Compound  Symmetry  Case  Method  Remark  Result  experiment
WC-type vanadium nitride  #187  -  PET-OMAD-S (machine-learned potential)  -  atomic volume 8.3 Å3/atom  VN (Fm-3m): volume = 8.82 Å³/atom (293 K, diffraction)
chalcopyrite CuInSe2  I-42d  (110) surface, 4.2 Å film  PBE+D4  doubtful: it includes the strain energy of another functional's geometry  E_surf 0.49 J m-2  -
SnGe2O6  #5  -  DFT-LDA  -  electron effective mass 0.38 mₑ  -
InAlO3  #161  -  DFT (PBE)  -  lattice parameter along the a axis 5.199 Å; unit-cell parameter c 13.52 Å  -
aluminum diboride (AlB2)  #191  (11-20) face, 9.0 Å film  rev-vdW-DF2  doubtful: it includes the strain energy of another functional's geometry  E_surf 2.24 J m-2  -
Ti2CaPbO6  #121  -  DFT (PBE)  doubtful  hole effective mass (harmonic mean over directions) 1.326 mₑ  -
Sn4Si4C5Ge3  #6  P dopant on a C site (next to 3 Si), 10% P  DFT (r2SCAN)  -  lattice parameter along the a axis 6.488 Å; b lattice parameter 3.593 Å; unit-cell parameter c 12.15 Å; average distance from the dopant site to its 3 nearest neighbors 2.354 Å; volume change per atom 4.201 %  -
ordered In0.4Ga0.6Sb  #8  -  DFT (PBE)  -  lattice parameter along the a axis 7.825 Å; b lattice parameter 4.518 Å; unit-cell parameter c 18.64 Å  -
smithsonite (zinc carbonate)  -  -  DFT (PBEsol)  -  atomic volume 9.3 Å3/atom  volume = 9.39 Å³/atom (diffraction)
InLuO3  #12  (100) face, 17.5 Å film  DFT (PBE)  -  average distance from each atom to its closest neighbor 2.149 Å; film thickness t from the outermost nuclear positions 16.09 Å; separation of the closest pair of atoms 2.058 Å  -
PbSb2O6-type calcium metaantimonate  -  (11-20) face, 5.3 Å film  DFT (PBE)  -  ionization energy 6.88 eV  -
indium monoselenide (InSe)  -  2D sheet  DFT (PBEsol)  -  ionization energy 5.27 eV  -
CdCr6Ge  #200  -  DFT (PBEsol)  -  near-Fermi-level density of states (DOS, window half-width ≈ 0.4 eV) 0.744 states/eV per atom  -
ordered Hg0.5Zn0.5S0.5Se0.5  #156  -  DFT (PBEsol)  -  lattice parameter along the a axis 4.064 Å; unit-cell parameter c 6.683 Å  -
ordered Sn0.125Si0.375Ge0.5  #156  neutral vacancy on the Si sublattice (site 1 of 6), 48-atom cell  DFT (PBE)  -  avg. 1NN radial relaxation around the defect (+ outward, − inward) -0.261 Å; maximum host-atom displacement 0.307 Å  -
ordered GaP0.5As0.5  #115  (100) face, 5.9 Å film  HSE06@PBE  -  ionization energy 5.48 eV  -
bcc chromium  -  (001) face, 12.7 Å film  DFT (r2SCAN)  doubtful  magnetization M 0.46 μ_B/atom  -
tetragonal CsAuCl3  I4/mmm  Zn substituting for Au (4-fold site), 1 in 6  DFT (PBE)  -  lattice parameter along the a axis 7.677 Å; unit-cell parameter c 11.09 Å; average distance from the dopant site to its 4 nearest neighbors 2.426 Å; volume change per atom -0.388 %  -
BiSbTa2Se8  -  2D sheet  WC  doubtful: it includes the strain energy of another functional's geometry  mixing energy relative to isostructural SbTaSe4 and BiTaSe4 sheets 0.167 meV per atom  -
MoVTaO8  -  2D sheet  DFT (r2SCAN)  -  hole effective mass (harmonic mean over directions) 4.626 mₑ; mixing energy relative to isostructural V2MoO8 and Ta2MoO8 sheets 6.514 meV per atom  -
W3NbTe6S2  -  2D sheet  DFT-LDA  -  WF 5.08 eV  -
Al4Ga2InScP8  #6  -  GFN1-xTB (tight binding)  -  polycrystalline transverse sound velocity 2.932 km s⁻¹; elastic-constant Debye temperature T_D 349.1 K  -
B1 lead sulfide  -  (110) face, 6.4 Å film  LDA (VWN)  doubtful: it includes the strain energy of another functional's geometry  E_surf 0.75 J m-2  -
GeSi5  #156  neutral vacancy on the Si sublattice (site 4 of 10), 48-atom cell, Si-rich  DFT (PBE)  -  energy of formation 2.80 eV  -
palladium ditelluride (PdTe2)  #164  neutral Te-on-Pd antisite defect, 27-atom cell  DFT (PBE)  -  near-Fermi-level density of states (DOS, window half-width ≈ 0.4 eV) 0.451 states/eV per atom  -
ordered Ge0.1Si0.9  #8  Co dopant on a Si site (site 8 of 9), 1 in 27  DFT (r2SCAN)  -  lattice parameter along the a axis 12.71 Å; b lattice parameter 3.877 Å; unit-cell parameter c 9.384 Å; average distance from the dopant site to its 4 nearest neighbors 2.224 Å; volume change per atom -1.373 %  -
Hf2P3I3  Pm  Se substituting for I (next to 4 Hf), 16.7% Se  optB86b-vdW  -  near-Fermi-level density of states (DOS, window half-width ≈ 0.4 eV) 0.230 states/eV per atom  -
BiSbTe3  -  2D sheet  DFT (PBE)  -  lattice parameter along the a axis 4.371 Å; thickness t measured between outermost atomic centres 7.494 Å  -
WTeS  C2/m  sheet, 2 layers  DFT (r2SCAN)  -  calculated direct band gap 1.256 eV  -
CGeSi6  P3m1  (11-20) surface, 3.7 Å film  DFT (PBE)  -  electron affinity χ 4.38 eV  -
niobium indium carbide MAX phase  -  neutral Nb-on-In antisite defect, 32-atom cell  DFT (r2SCAN)  -  near-Fermi-level density of states (DOS, window half-width ≈ 0.4 eV) 0.407 states/eV per atom  -
face-centered cubic gold  -  (111) face, 21.2 Å film  SevenNet-0 (machine-learned potential)  -  E_surf 0.71 J m-2  Au (fcc, Fm-3m): mean surface energy = 1.4 J/m² (solid surface tension)